Calculated properties

At the PBE+D2 level, CuFeC₂O₆ (R3̄, rhombohedral) shows a largest on-site spin moment of 3.695 μ_B.
At the PBEsol level, a 2D sheet of NiPO₃ (on the lattice of TiPO3) shows a largest on-site spin moment of 1.550 μ_B.
At the PBE level, CrPtAs (P6̄2m, hexagonal) shows a largest on-site spin moment of 3.111 μ_B.
According to HSE06, TaVO₄ (P2/m, monoclinic) (remark: not the ground state) has a largest on-site spin moment of 1.547 μ_B.
According to PBE, β-manganese(II) pyrovanadate (+2% biaxial strain in the (100) plane) has a largest on-site spin moment of 4.249 μ_B, a total energy per atom referenced to zero strain of 4.770 meV per atom and an average in-plane stress (tensile positive) of 3.211 GPa. Measurements on unstrained Mn2V2O7 (alpha, triclinic, P-1) find an ordered moment of 5.19 μB (single crystal, for Mn, 4 K, single-crystal neutron diffraction refinement).
At the PBE+U level, MgMn₈O₁₃ (R3̄, rhombohedral) shows a largest on-site spin moment of 4.170 μ_B.
According to vdW-DF-cx, a 2D sheet of CoNiBr₄ has a largest on-site spin moment of 2.412 μ_B.
According to HSE06, hexagonal samarium(III) oxide (P3̄m1, trigonal) has a largest on-site spin moment of 4.910 μ_B.
At the PBEsol+U level, nickel thiophosphate (C2/m, monoclinic) (+3% biaxial strain in the (001) plane) shows a largest on-site spin moment of 1.406 μ_B. Experiment gives unstrained NiPS3 (monoclinic layered honeycomb, C2/m) an ordered moment of 1.05 μB (for Ni, quoted from earlier experiment).
According to LDA, potassium manganese trifluoride (Pm3̄m, cubic) (on the lattice of KCuF3) has a largest on-site spin moment of 4.020 μ_B. Experiment gives unstrained KMnF3 (perovskite, Pm-3m) an ordered moment of 5 μB (for Mn).
According to AM05, MnSO4 (Cmcm) (spins ferromagnetic) has a largest on-site spin moment of 4.577 μ_B. When MnSO4 (orthorhombic, Cmcm) is measured, the ordered moment is 4.8 μB (for Mn, 4.2 K).
According to PW91, Cr2S3 (R-3) has a largest on-site spin moment of 2.578 μ_B. When it is measured, the ordered moment is 1.72 μB (β, for Cr, 4.2 K, Cr I site).
According to PBE+U, Mn₂InGaO₅ (P6₃/mmc, hexagonal) has a largest on-site spin moment of 4.590 μ_B.
According to HSEsol, CrVO3 (R3c) has a largest on-site spin moment of 2.394 μ_B.
At the r2SCAN level, nickel(II) tungstate (P2/c, monoclinic) (remark: not the ground state) shows a largest on-site spin moment of 1.645 μ_B. Measurements on NiWO4 (P2/c) find an ordered moment of 2.25 μB (for Ni, by neutron diffraction, on a single crystal).
At the PBE+U level, Eu₂Rh₅B₄ (Fmmm, orthorhombic) shows a largest on-site spin moment of 6.690 μ_B.